Calculated properties

At the HSE06+D3 level, rhombohedral As₂SSe₂ (No. 166) shows a volume of 22 A^3/atom.
At the LDA level, In5P2As2Sb (Imm2) shows a volume of 27 A^3/atom.
According to r2SCAN, YAu2Sn (I4/mmm) has a volume of 21 A^3/atom.
According to HSE06, cubic Gd₃ScC (No. 221) has a volume of 26 A^3/atom.
According to r2SCAN, GdTeF (P4/nmm) has a volume of 21 A^3/atom.
According to BLYP, monoclinic In₃GaAlSb₅ (No. 8) has a volume of 36 A^3/atom.
According to MACE-MPA-0 (machine-learned potential), trigonal ZrWAlC (No. 164) has a volume of 15 A^3/atom.
At the PET-OMAD-S (machine-learned potential) level, hexagonal Al₄Pt₂GaSi (No. 187) shows a volume of 16 A^3/atom.
According to r2SCAN+SOC, tetragonal Ba₂InO₄ (No. 139) has a volume of 17 A^3/atom.
In experiments on unstrained K2AgSb (C2221), the volume is 33.97 Å³/atom (diffraction). At the WC level, orthorhombic K₂AgSb (No. 63) (-0.75% axial strain in the [100] direction) shows a volume of 33 A^3/atom.
Experiment gives SrAu (P21/m) a volume of 29.10 Å³/atom (diffraction). According to vdW-DF-C09, SrAu (R-3m) has a volume of 33 A^3/atom.
At the r2SCAN+D4 level, rhombohedral In₃AlPAs₃ (No. 160) shows a volume of 26 A^3/atom.
According to r2SCAN, HgZn3STe3 (R3m) has a volume of 28 A^3/atom.
According to r2SCAN, tetragonal NbPtAl₂ (No. 123) (+0.75% axial strain in the [001] direction) has a volume of 16 A^3/atom.
According to TPSS, rhombohedral CaNbO₃ (No. 167) has a volume of 13 A^3/atom.
At the PBEsol level, rhombohedral SnGe₃ (No. 160) shows a volume of 26 A^3/atom.
At the PBEsol level, Zr2Ru3Si (R-3m) shows a volume of 16 A^3/atom.
According to optB88-vdW, hexagonal KCaP (No. 189) has a volume of 28 A^3/atom.
At the MACE-MPA-0 (machine-learned potential) level, hexagonal NaRbTe (No. 189) shows a volume of 41 A^3/atom.
At the CHGNet 0.3.0 (machine-learned potential) level, hexagonal WPt₅ (No. 189) (pressurized to 3 GPa) shows a volume of 15 A^3/atom.
At the r2SCAN level, trigonal Tl₂ZrF₆ (No. 164) (biaxially strained by +3% in the (0001) plane) shows a volume of 18 A^3/atom.
When unstrained BNbO4 (I41/amd) is measured, the volume is 8.81 Å³/atom (diffraction). At the r2SCAN level, cubic BNbO₄ (No. 216) (biaxially strained by -1% in the (001) plane) shows a volume of 18 A^3/atom.
At the PET-OMat-S (machine-learned potential) level, tetragonal La₃ZnN (No. 123) shows a volume of 25 A^3/atom.
According to r2SCAN, BaMgPd2Zn2 (P-3m1) (-0.5% biaxial strain in the (11-20) plane) has a volume of 21 A^3/atom.